Within r2SCAN meta-GGA, Co₃NiBe₄ (Im-3m, cubic) is found to have a modulus of rigidity of 142 GPa and a Young's modulus of 348 GPa.
Within a hybrid's calculation of manganese's light (HSE06 ΔSCF on r2SCAN+U's structure, scaled to measurement), Ca₂LaYGa₂O₈ (P2₁/m, monoclinic) is found to have a Mn²⁺ emission energy of 1.89 eV.
ScWC₂ (Fd-3m, cubic) was studied in r2SCAN meta-GGA, where its bulk modulus B equals 271 GPa.
the cubic antiperovskite PdCu₃N (100) surface was studied in RPBE, where its O adsorption energy (RPBE) equals 1.02 eV, its energy of adsorption of CO (GGA-RPBE) equals -1.29 eV and its ΔE_O* − ΔE_CO* from RPBE equals 2.32 eV.
CeThO4 (Pmmn) was studied in r2SCAN meta-GGA, where its formation energy equals -3.95 eV/atom.
the HfCu (101) surface (P4/nmm, tetragonal) was studied in DFT (PBEsol), where its specific surface energy equals 2.22 J/m2.
Within r2SCAN meta-GGA, Zr₂Pb (P6₃/mmc, hexagonal) is found to have a modulus of rigidity of 52 GPa and a Young's modulus of 133 GPa.
Within r2SCAN meta-GGA, L12 Ni₃Sn (Pm-3m, cubic) is found to have a modulus of rigidity of 86 GPa and a Young's modulus of 224 GPa.
Within r2SCAN meta-GGA, Ti₂VN₃ (C2/m, monoclinic) is found to have a formation energy of -1.73 eV/atom.
the La₂RuPtAl₂ (021) surface (Pmc2₁, orthorhombic) was studied in r2SCAN meta-GGA, where its specific surface energy equals 1.10 J/m2.
Ba₅BiI₅ (C2/m, monoclinic) was studied in r2SCAN+rVV10, where its density equals 5.03 g/cm³, its energy above the lowest-energy combination of other phases equals 26 meV per atom, its cohesive energy equals 3.61 eV/atom and its density of states at the Fermi level equals 0.43 per eV per atom.
Sr₇Al₄O₁₂Te (P4/mmm, tetragonal) was studied in r2SCAN meta-GGA, where its net magnetic moment μ equals 0.00 μB per atom.